DFT results

| compound | symmetry | case | method | remark | result | measured |
|---|---|---|---|---|---|---|
| TeSe | P3_221 | (0001)-plane biaxial strain: -0.8% | LDA | without LO-TO splitting | highest optical phonon frequency at Γ 181 cm⁻¹ | - |
| MoWS3Se | P3m1 | (0001)-plane biaxial strain: -2.25% | GW (G0W0 from PBE) | doubtful | computed E_gap 2.11 eV | - |
| SnCo2CdO6 | R3 | lattice fixed to that of CdTi2SnO6 | PBEsol+U | - | net magnetization 0.57 μB per atom | - |
| SnGeSb4Te8 | - | atomically thin sheet, ε_biax = +2% in plane | LDA | - | ionization potential (IP) 5.02 eV | - |
| Pb2CoMnY2 | P-4m2 | - | MACE-MPA-0 (machine-learned potential) | - | bulk modulus 56 GPa | - |
| HfPtS4 | P2/m | - | GLLB-SC | - | computed lowest direct bandgap 1.428 eV | - |
| In3B2N5 | R3m | - | PBE | - | CBM effective mass 0.09 mₑ | - |
| MgTlH3 | Pm-3m | +1% biaxial strain in the (110) plane | PBE | - | crystal density 5.749 g cm⁻³; avg. NN distance r_NN 2.192 Å; minimum first-shell coordination distance d_min of Tl 2.844 Å; largest Tl–ligand distance in the first coordination shell 2.884 Å; strain along the (110) plane normal -0.421 % | - |
| HfVO4 | P21 | no spin | TPSS | - | computed E_gap 0.00 eV | - |
| bcc tantalum | - | at a pressure of 3 GPa | PBEsol | - | computed E_gap 0.00 eV | Ta (Im-3m) at ambient pressure: band gap = 0 eV (a metal, no gap) |
| PdNi2TaTi2Ge3 | Amm2 | (001)-plane biaxial strain: +1.5% | SevenNet-l3i5 (machine-learned potential) | - | energy relative to the unstrained structure 4.777 meV atom⁻¹; average in-plane stress (σ_xx + σ_yy)/2 (tensile > 0) 3.389 GPa | - |
| ZrNb5 | P2/m | +0.75% uniaxial strain along [010] | MACE-MPA-0 (machine-learned potential) | - | energy relative to the unstrained structure 0.150 meV atom⁻¹; σ (uniaxial, tension positive) 0.336 GPa | - |
| pre-perovskite lead titanate | I4/m | (001)-plane biaxial strain: +2.25% | PET-MAD-S 1.6 (machine-learned potential) | - | cell volume per atom 15.2 Å^3/atom | unstrained PbTiO3 (I4/m): volume = 14.65 Å³/atom (293 K, diffraction) |
| moschelite (mercurous iodide) | I4/mmm | - | SevenNet-0+D3(BJ) (machine-learned potential) | - | cell volume per atom 35.1 Å^3/atom | volume = 35.39 Å³/atom (diffraction) |
| Fe2CsF5 | C2/c | - | PBE+U | - | net magnetization 0.00 μB per atom | - |
| ZrHfCo4Si4 | Cmmm | - | PET-OMat-S (machine-learned potential) | - | Voigt–Reuss–Hill shear modulus 99.05 GPa; E_VRH 251.1 GPa; ν_VRH 0.267; polycrystalline P-wave velocity 6.397 km/s; polycrystalline shear wave velocity 3.605 km/s; θ_D from elastic constants 501.9 K | - |